Calculated properties

DFT (r2SCAN) gives AlZn4CuMg4Si10P20 (I-4) an E_f of -0.43 eV atom⁻¹. r2SCANh predicts that Ca23HgSb8B8O24 (P3m1) has an average volume per atom of 18.3 Å³/atom. Measurements on K3Bi2P3O12 (C2/c) find a volume of 14.39 Å³/atom (293 K, diffraction). DFT (r2SCAN) gives K3Bi2P3O12 (C2/c) an average volume per atom of 14.2 Å³/atom. DFT (r2SCAN) predicts that Al8Fe2CaSi2 (Cmcm) has a G of 85 GPa and a modulus of elasticity of 205 GPa. RPBE predicts that Be3Hg4Cu9Ge4Te20(001) surface (I-4) has an E_ads(H) from RPBE of 0.82 eV, a RPBE Ead(CO) of -0.45 eV and a ΔE(*H) − ΔE(*CO) (GGA-RPBE) of 1.27 eV. r2SCANh predicts that V2BeO6 (P-1) has an E_f of -2.57 eV atom⁻¹. r2SCAN+rVV10 gives ReHg3Mg8Te12 (P1) a max. atomic moment of 3.05 Bohr magnetons, a μ_0M_s of 0.00 T and an E(lowest non-FM order) − E(FM) of -5 meV per magnetic atom. r2SCAN+U predicts that VGaO4(100) surface (I-4) (on: cation) has a NH3 adsorption energy at a metal or metalloid cation site of -1.86 eV. DFT (r2SCAN) predicts that CaHf(BO3)2 (R-3) has a STH binding energy of 0.83 eV, a separation between the STH level and the top of the valence band of 2.24 eV and a STH level depth on oxygen of 2.24 eV. HSE06, as a correction to r2SCAN+rVV10 predicts that Al2Zn2LiCsTe6(010) surface (C2221) has a HSE06-calculated ionization energy (IE) of 1.40 eV and a depth of the HSE06 conduction band edge below the vacuum level at the most stable surface of -0.37 eV. DFT (r2SCAN) gives Bi7La7CaTeO32 (P1) a bulk modulus B0 of 117 GPa. DFT (r2SCAN) gives Ga4In6TlRbO16 (P2/m) an E_f of -1.82 eV atom⁻¹.